Calculated properties

Q: What does GW (G0W0@LDA) give for In2AlP2As in P3m1?
A: The calculated E<sub>g</sub> (direct) is 0.880 eV.

Q: What does HSE06@PBE give for a free-standing 2D crystal of InGa<sub>5</sub>Te<sub>5</sub>Se (+1.5% biaxial strain in its plane) (remark: doubtful)?
A: The conduction band minimum below the vacuum level is 3.90 eV.

Task: estimate the rigid-ion Morse (force field) result for MgZnO<sub>2</sub> in P3m1 (+1% biaxial strain in the (10-10) plane).
Answer: V/N 11.9 Å³ per atom

Task: estimate the DFT-PBEsol result for Sn<sub>2</sub>GeSi in P-4m2.
Answer: formation energy 0.08 eV/atom

Task: estimate the WC result for Al2PAs in P-4m2.
Answer: harmonic mean of the directional hole effective masses 0.283 m0

Q: What does r2SCAN+rVV10 give for ThPt<sub>2</sub> in Fd-3m?
A: The V/N is 19.5 Å³ per atom.

Q: What does PBE+U give for Gd<sub>3</sub>Cu<sub>3</sub>Bi<sub>4</sub> in I-43d?
A: The lattice parameter along the a axis is 9.914 Å.

Q: What does DFT-PBEsol give for Rb<sub>2</sub>N<sub>2</sub>O<sub>3</sub>Se<sub>2</sub>S in Pm (+0.8% biaxial strain in the (001) plane)?
A: The lattice parameter along the a axis is 5.710 Å, the cell parameter along the b axis is 6.310 Å, the c is 6.726 Å, the theoretical density is 3.012 g/cc, the mean nearest-neighbour distance is 1.769 Å and the shortest N–neighbor distance in the first coordination shell is 1.243 Å.

Task: estimate the DFT-PBEsol result for Ca2LaCP in P4mm (at 6 GPa).
Answer: DOS within ~0.2 eV of E<sub>F</sub> 0.349 states/eV per atom

Task: estimate the MACE-MPA-0 (machine-learned potential) result for Na2PO8Cl in P3 (-3% uniaxial strain along [0001]).
Answer: V/N 24.6 Å³ per atom

Q: What does MACE-MPA-0 (machine-learned potential) give for LiMgGa2 in P2/m?
A: The V/N is 17.5 Å³ per atom.

Task: estimate the SevenNet-0 (machine-learned potential) result for CaCN<sub>2</sub> in R-3m (-0.5% biaxial strain in the (0001) plane).
Answer: V/N 14.8 Å³ per atom
Measurements on unstrained CaCN2 (R-3m) find a volume of 14.54 Å³/atom (diffraction).